Simulation summary

Within DFT (LDA), orthorhombic W3MoS8 (tungsten molybdenum sulfide) (Imm2, orthorhombic) (+0.75% equibiaxial strain in (010)) is found to have a computed min. direct gap of 1.592 eV. In experiments on Mo0.25W0.75S2 (alloy, P63/mmc), the optical gap is 1.9 eV (1 layer, reflectance contrast at room temperature). Within DFT-HSE06, trigonal CaSc2Si2O8 (P-3c1, trigonal) (-2.4% equibiaxial strain in (0001)) is found to have a computed min. direct gap of 6.364 eV.